Calculated properties

## MgGa2SiP4 (I-42m), temperature: 300, mass of: Ga, mass: 27.0
Boltzmann equation in r2SCAN, with Ga's mass set to 27 results
share of κ_lat due to interband phonon tunnelling at room temperature (r2SCAN, Boltzmann equation, mass substitution on one element): 0.40 %
4-phonon to total scattering rate ratio τ_4ph⁻¹/τ_tot⁻¹ for heat-carrying modes with one element's mass rescaled (phonon BTE, r2SCAN, 300 K): 6.8 %
mean free path Λ_50 at which the normalized cumulative κ_lat reaches 0.5 (r²SCAN BTE, one element's mass modified, T = 300 K): 205.5 nm
r2SCAN phonon thermal conductivity in the a direction at room temperature from Boltzmann transport theory with one element's mass artificially altered: 42.32 W m-1 K-1
κ_l,b (300 K, BTE, r2SCAN, mass substitution on one element): 42.32 W m-1 K-1
r²SCAN Boltzmann transport lattice thermal conductivity κ_lat along c at room temperature with an artificial mass for one element: 40.07 W m-1 K-1

## BiScSe3 (P21/m, no. 11)
hybrid DFT (HSE06) results
computed E_g^dir: 1.90 eV

## Sc5Hf2N7 (C2/m, no. 12)
DFT (r2SCAN) results
E_form: -2.18 eV atom⁻¹

## Ca2TiSn2O8 (C2/m, no. 12)
r2SCAN+rVV10 results
volume: 13.2 Å³/atom

## LaTeS (P4/nmm)
DFT (r2SCAN) results
E_form: -1.87 eV atom⁻¹

## Zn3MnO4 (P-43m)
r2SCAN+U results
bulk modulus B: 142 GPa

## TlBa2NbO6 (I4/m, no. 87)
hybrid DFT (HSE06) results
computed band-gap energy: 3.64 eV

## alpha-BeCl2
r2SCAN+rVV10 results
mass per unit volume: 2.04 g/cc
signed distance to the hull of all other phases (positive above): 16 meV/atom
cohesive energy: 3.86 eV atom⁻¹
expt.: density 1.9 g/cm³ (orthorhombic, 298 K); BeCl2 (phase not stated): cohesive energy 1058.1 kJ/mol, or 3.6555 eV per atom (298 K, enthalpy of atomisation at 298.15 K)

## Nb2ZnAl5 (P4/mmm, no. 123), (112) face
DFT (r2SCAN) results
surface formation energy: 1.86 J/m²

## Tl2SrF4 (I4/mmm, no. 139)
hybrid DFT (HSE06) results
hole Fermi surface complexity factor (HSE06): 5.3
HSE06 hole effective mass along the lightest direction: 0.93 mₑ
HSE06 hole effective mass along the heaviest direction: 2.96 mₑ
minimum vertical separation between the two highest valence bands near the VBM (HSE06): 1.64 eV
assured N_v*K* for holes (HSE06): 5.3
assured hole DOS mass m_dh calculated with the HSE06 hybrid functional: 5.20 mₑ

## Be2H2Se (I-42d, no. 122)
TASK results
computed E_g^dir − E_g (TASK): 0.12 eV

## Lu2CrTaO7 (P4122, no. 91)
harmonic phonons (r2SCAN+U, with PBEsol+U's Born charges) results
r2SCAN+U frequency of the lowest zone-center optical mode (imaginary reported as negative): -4 1/cm
highest Γ-point phonon frequency without LO-TO splitting (r2SCAN+U): 863 1/cm
min ω_ph(q) over cell-doubling q (r2SCAN+U, < 0 if imaginary): 17 1/cm
phonon ω_max (r2SCAN+U): 871 1/cm

## Ga2Ge2SeS (R3m)
r2SCAN+D4 with independent particles and HSE06's gap results
variation of the optical absorption onset with polarisation: 0.96 eV
photovoltaic efficiency limit for an absorber thickness of 500 nm: 23.0 %
IPA optical dielectric constant: 8.75
linear absorption coefficient at a wavelength of 589 nm: 2.99 per μm

## CdSe2O5 (C2/c, no. 15)
r2SCAN+D4 results
volume: 14.8 Å³/atom
expt.: volume 14.89 Å³/atom (298 K, diffraction)

## ZrTe3 (P21/m, no. 11)
r2SCAN+D4 results
E_form: -0.83 eV atom⁻¹

## Ba7O6 (I4/mmm, no. 139)
optB86b-vdW results
total magnetic moment per atom: 0.00 μB/atom

## MgVO2 (P4/mmm, no. 123), temperature: 300
Boltzmann equation in PET-OMat, on a structure that the potential relaxed and DFT didn't results
wave-like tunneling fraction of κ_L at room temperature from the Boltzmann transport equation with a machine learning potential: 1.02 %
four-phonon scattering fraction for heat-carrying phonons at room temperature (BTE, MLIP): 12.7 %
mean free path above which phonons carry half of the heat at room temperature (Boltzmann transport, machine-learned potential): 28.9 nm
κ_lat (a axis, 300 K, MLIP-BTE): 27.31 W m-1 K-1
κ_lat along the b axis at room temperature from the phonon Boltzmann equation with a machine-learned potential: 27.31 W m-1 K-1
MLIP-based BTE lattice thermal conductivity along c at room temperature: 23.46 W m-1 K-1

## příbramite (CuSbSe2) (Pnma, no. 62)
hybrid DFT (HSE06) results
computed band-gap energy: 0.88 eV
expt.: optical gap 1.04 eV (taken as an indirect gap, at an unstated temperature, by diffuse reflectance, on a powder)

## YPaO4 (I41/amd, no. 141)
DFT (r2SCAN) results
bulk modulus B: 210 GPa

## AlTa2O6 (P42/mnm)
hybrid DFT (HSE06) results
computed E_g^dir: 1.54 eV

## In4Se3 (Pnnm, no. 58)
r2SCAN+rVV10 results
mass per unit volume: 5.96 g/cc
signed distance to the hull of all other phases (positive above): 9 meV/atom
cohesive energy: 3.22 eV atom⁻¹

## LiFe2AlRh2O8 (P43212, no. 96)
r2SCAN+U results
modulus of rigidity: 72 GPa
E: 192 GPa

## cubic Sc2O3 (Ia-3)
r2SCAN0, of the electrons alone, at long wavelengths results
optical anisotropy Δn: 0.000
n: 1.939
expt.: refractive index 1.9943 (cubic, at 589 nm)

## (SF3)(BF4) (Pnma, no. 62), element: S, hole: whole
r2SCAN, with a whole hole results
first inflection point of the S K-edge with a full core hole: 2477.9 eV
energy of the first absorption maximum at the sulfur K edge in the full-core-hole (FCH) approximation: 2478.3 eV
S K-edge XANES first-peak cross section (full core hole): 1.358 Mb
position of the sulfur K-edge absorption maximum in the full core-hole (FCH) approximation: 2478.3 eV

## Ir4Ge5Te3 (P1, no. 1), (001) face
r2SCAN+rVV10 results
surface formation energy: 1.17 J/m²

## K2Mn4FeAlO12 (C2/m, no. 12)
r2SCAN+U results
E_form: -2.11 eV atom⁻¹

## Co17P8 (Fm-3m), (100) surface
DFT (r2SCAN) results
surface formation energy: 2.15 J/m²

## Li4Ta4Co4NiGe5 (I-4, no. 82)
DFT (r2SCAN) results
computed E_g^dir: 1.11 eV

## YHf2N3 (I4/mmm), (110) surface
DFT (r2SCAN) results
surface formation energy: 1.34 J/m²

## ZnIr2Se4 (Fd-3m, no. 227), temperature: 600, bands: hse06, carriers: electrons, doping: 19
strained cells' stresses (r2SCAN+rVV10) results
P-wave modulus (AMSET input): 164 GPa

## LiNi2P2 (I4/mmm, no. 139)
phonons alone in r2SCAN, at 300 K results
electron mean free path λ at room temperature (r2SCAN): 6.6 nm

## MgAs2Te2Se2 (Pnma, no. 62)
r2SCAN's bands fitted to HSE06's (with spin-orbit coupling) results
HSE06 band gap of the underlying bands, including spin–orbit coupling: 0.83 eV